{"compound": "Mn4Fe4Co", "space_group": "I4/mmm", "method": "DFT (PBEsol)", "density of states within about 0.2 eV of the Fermi level [states/eV per atom]": 1.199, "spin polarisation near the Fermi level [%]": 30.09, "largest spin moment on one atom [μB]": 2.011}
{"compound": "hexagonal Pt5Cu", "space_group": "P-62m, No. 189", "method": "DFT (r2SCAN)", "bulk modulus [GPa]": 247}
{"compound": "triclinic C4H4AlI3N2", "space_group": "P-1, No. 2", "system": "cell parameters taken from C4H4GaI3N2", "method": "rVV10", "electron effective mass [electron masses]": 4.22}
{"compound": "tetragonal Sr2Cr3As2O2", "space_group": "I4/mmm, No. 139", "system": "without spin polarization", "method": "hybrid DFT (HSE06)", "calculated band gap [eV]": 0.0}
{"compound": "monoclinic Ag2CaI4", "space_group": "C2/m, No. 12", "method": "DFT (r2SCAN)", "elastic Debye temperature [K]": 104.5}
{"compound": "tetragonal Ti2CrIr2NiAl2", "space_group": "P-4m2, No. 115", "method": "DFT (r2SCAN)", "remark": "doubtful", "magnetic moment [μB per atom]": 0.1}
{"compound": "monoclinic TlCrIO6", "space_group": "C2, No. 5", "system": "moments aligned ↑↑↓", "method": "MGGAC", "magnetic moment [μB per atom]": 0.1}
{"compound": "Au7Cu2", "space_group": "P-31m", "method": "EAM (force field)", "volume [Å³ per atom]": 16}
{"compound": "rhombohedral MgCdHg2Se4", "space_group": "R3m, No. 160", "system": "ordered, space group R3m, 10% unlike pairs", "method": "hybrid DFT (HSE06)", "density [g/cm³]": 6.203, "mean distance to the nearest neighbour [Å]": 2.635, "lattice constant a [Å]": 4.329, "lattice constant c [Å]": 84.49}
{"compound": "monoclinic C5H13Cl3N2Mn", "space_group": "P21, No. 4", "method": "rVV10", "volume [Å³ per atom]": 11}
{"compound": "Rb4CdAs2", "space_group": "R-3m", "method": "PET-OMAD-S+D3(BJ) (machine-learned potential)", "lowest optical phonon at the zone centre (negative if imaginary) [cm⁻¹]": 34.70}
{"compound": "Zn3PbHg2S6", "space_group": "P1", "method": "DFT (PBEsol)", "lowest optical phonon at the zone centre (negative if imaginary) [cm⁻¹]": 31.74}
{"compound": "tetragonal La2MnPt3As4", "space_group": "P-4m2, No. 115", "system": "magnetic ordering: ferromagnetic", "method": "WC", "density of states within about 0.4 eV of the Fermi level [states/eV per atom]": 0.463, "spin polarisation near the Fermi level [%]": -27.40, "largest spin moment on one atom [μB]": 3.696}
{"compound": "Mg2Hg5Se2Te5", "space_group": "R3m", "method": "PET-OMat-S (machine-learned potential)", "bulk modulus [GPa]": 35}
{"compound": "tetragonal Ba2IrO4", "space_group": "I4/mmm, No. 139", "experimental value": "a = 4.03, c = 13.333 Å (K2NiF4-type layered perovskite, tetragonal)", "method": "DFT (r2SCAN)", "lattice constant a [Å]": 4.009, "lattice constant c [Å]": 13.36, "density [g/cm³]": 8.211, "mean distance to the nearest neighbour [Å]": 2.213, "shortest distance from Ir to its first shell of neighbours [Å]": 2.005, "longest distance from Ir to its first shell of neighbours [Å]": 2.061}
{"compound": "Y2AgZn4Ga3", "space_group": "P-4m2", "method": "DFT (r2SCAN)", "bulk modulus [GPa]": 88}
{"compound": "NaBaTiBiO6", "space_group": "F-43m", "system": "+0.5% biaxial strain in the (001) plane", "method": "SCAN+rVV10", "energy relative to the unstrained cell [meV/atom]": 0.530, "mean in-plane stress, positive in tension [GPa]": 1.745}
{"compound": "Cs2MnF5", "space_group": "P4/mmm", "system": "+1% biaxial strain in the (001) plane", "method": "B1WC", "remark": "not the ground state; doubtful", "calculated band gap [eV]": 2.6}
{"compound": "rutile-type silicon(IV) oxide", "experimental value": "volume = 7.76 Å³/atom (diffraction)", "method": "vdW-DF2", "volume [Å³ per atom]": 8}
{"compound": "orthorhombic Ca2SO", "space_group": "Pmma, No. 51", "method": "WC", "remark": "doubtful", "hole mass (harmonic mean over directions) [m_e]": 0.365}
{"compound": "tetragonal Ba2Pd4AuBi3", "space_group": "P-4m2, No. 115", "system": "cell parameters taken from Ba2Pd4AuSb3", "method": "DFT (r2SCAN)", "density of states within about 0.2 eV of the Fermi level [states/eV per atom]": 0.446}
{"compound": "Hf2MoSe6", "space_group": "C2/m", "method": "r2SCAN+rVV10", "mean distance from the Mo site to its 6 nearest neighbours [Å]": 2.607}
{"compound": "trigonal Ti6Al2O", "space_group": "P-3m1, No. 164", "system": "under 3 GPa pressure", "method": "LAK", "reflectance at 589 nm [%]": 54.02, "refractive index at 589 nm": 3.130, "extinction coefficient at 589 nm": 3.190, "refractive index at 193 nm": 1.486, "extinction coefficient at 193 nm": 1.695}
{"compound": "cubic indium(II) sulfide", "space_group": "F-43m, No. 216", "system": "under 1.5 GPa pressure", "method": "RPA@r2SCAN", "enthalpy relative to the I4/mmm structure [meV/atom]": 472.0}
{"compound": "cubic BeCu3Te4", "space_group": "P-43m, No. 215", "method": "hybrid DFT (HSE06)", "formation energy [eV per atom]": -0.1}
{"compound": "orthorhombic carbon dioxide", "space_group": "Pbcn, No. 60", "system": "under 4.5 GPa pressure", "experimental value": "CO2 (alpha-CO2 (cubic), Pa-3): highest zone-centre phonon = 2344 cm⁻¹ (film, 65 K, infrared transmission spectroscopy)", "method": "HSE06+D3", "remark": "without LO-TO splitting", "highest zone-center phonon [cm⁻¹]": 2485}
{"compound": "orthorhombic GdCoPbSi2", "space_group": "Aem2, No. 39", "system": "under 5 GPa pressure", "method": "DFT (r2SCAN)", "calculated band gap [eV]": 0.0}
{"compound": "orthorhombic Pb4SSeTe2", "space_group": "Imma, No. 74", "system": "under +4.5% shear between [010] and [001]", "method": "PBEsol0", "calculated band gap [eV]": 1.3}
{"compound": "SrCo2GeP", "space_group": "Fmm2", "system": "Fmm2 order", "method": "MACE-MPA-0 (machine-learned potential)", "bulk modulus [GPa]": 66}
{"compound": "trigonal NbSeS", "space_group": "P3m1, No. 156", "method": "rev-vdW-DF2", "density of states within about 0.4 eV of the Fermi level [states/eV per atom]": 0.529, "energy relative to the P-3m1 order with 25% unlike pairs [meV/atom]": -1.861}
{"compound": "monoclinic ScInAl2N4", "space_group": "C2/m, No. 12", "method": "DFT (PBEsol)", "lowest optical phonon at the zone centre (negative if imaginary) [cm⁻¹]": 163.8, "mean electronic relative permittivity": 7.522, "long-wavelength refractive index (mean over directions)": 2.743}
{"compound": "cubic potassium chlorostannate", "space_group": "Fm-3m, No. 225", "system": "uniaxially strained by -2.25% along [110]", "experimental value": "unstrained K2SnCl6 (cubic I1_1, Fm-3m): density = 2.7 g/cm³", "method": "DFT (PBEsol)", "density [g/cm³]": 2.817, "mean distance to the nearest neighbour [Å]": 2.656, "shortest distance from Sn to its first shell of neighbours [Å]": 2.433, "longest distance from Sn to its first shell of neighbours [Å]": 2.443, "mean transverse strain [%]": 0.610}